DFT results

Formula; Symmetry; expt.; Theory; Volume [Å^3/atom]
BaAgGa; C2/m; -; r2SCAN; 28
La2CoIn8; P4/mmm; -; r2SCAN; 25
C4H5N2O3P; P21/c; volume 10.90 Å³/atom (293 K, diffraction); r2SCAN+rVV10; 10
K3NbF8; P63mc; -; r2SCAN; 15
Cr5NiRh6; Immm; -; r2SCAN; 13
NiAuGa4; P4/mmm; -; r2SCAN; 17
HfCu2Zn; P63/mmc; -; r2SCAN; 15
La2MnIr4P3; P-4m2; -; r2SCAN; 17
LiTlO; R-3m; -; r2SCAN+rVV10; 15
Y5RhIr4; P4/mmm; -; r2SCAN; 20
Y2Ga; Pmmn; -; r2SCAN; 26
pyrite-type rhodium dioxide; -; -; r2SCAN; 9
FrPd2F5; Imma; -; r2SCAN; 18
LaPu2H8; Immm; -; r2SCAN; 11
Sc4Pt2AuZn; R-3m; -; r2SCAN; 18
Cs3PbCd2F9; P-3m1; -; r2SCAN; 19
LaSc3Cu8; P3m1; -; r2SCAN; 16
AgTeO4; C2/c; -; r2SCAN; 13
Ca2LaY; P4mm; -; r2SCAN; 39
Mn2Au3Al; Cmmm; -; r2SCAN; 16
Na(BF4)2; C2/m; -; r2SCAN+rVV10; 12
CaNiSiN; P4/nmm; -; r2SCAN; 14
Rb3K3MgI8; R-3m; -; r2SCAN+rVV10; 47
NiNpMoO6; P-31c; -; r2SCAN+U; 12
TlCuPaS3; Cmcm; -; r2SCAN; 25
Tl2IrBr2Cl4; C2/m; -; r2SCAN+rVV10; 26
Rb6CdO4; P63mc; -; r2SCAN; 22
CrPdPt2; P4/mmm; -; r2SCAN; 15
Sc5PdZn4; P4/mmm; -; r2SCAN; 18
Ba2PbSi2O6(SO4); Pnma; volume 15.13 Å³/atom (296 K, diffraction); r2SCAN; 15
Ba2SnN2; Cmce; -; r2SCAN; 24
CaYGa6; Pmm2; -; r2SCAN; 20